According to r2SCAN meta-GGA, PbN₃Cl [P2₁/m, No. 11] (+2.4% strain applied along the [001] axis) has a computed minimum direct band gap of 3.258 eV.
According to r2SCAN meta-GGA, Ga3AlN4 [I-42m] (-3% uniaxial strain along [001]) has a computed minimum direct band gap of 2.767 eV. As measured, Ga3AlN4 (alloy, P63mc) has a band gap of 3.95 eV (film, 106 nm, 300 K, spectroscopic ellipsometry).
According to SevenNet-l3i5 (machine-learned potential), Ni₈AgAu [P2/m, No. 10] has an E_form of 0.16 eV/atom.
According to PET-OMAD-S (machine-learned potential), Ga₄AlAs₅ [I-4m2, No. 119] has a volume of 22.8 A^3/atom.
At the GGA-PBEsol level, RbSi [P-62m] shows a lowest q = 0 optical phonon frequency ν_opt (minus sign if imaginary) of 11.62 cm⁻¹.
According to r2SCAN meta-GGA, V₄Rh [C2/m, No. 12] (remark: without LO-TO splitting) has a maximum zone-center phonon frequency (no LO-TO splitting) of 306 cm⁻¹.
According to GGA-PBEsol, TaN [Pm-3m, No. 221] (in the unit cell of WN) (remark: doubtful) has an electron-phonon coupling parameter of 3.188 and a mean free path of electrons at 300 K of 1.228 nm.
According to AM05, NaHClBr [Cm, No. 8] ((100) plane strained biaxially by +0.75%) has a volume of 27.3 A^3/atom.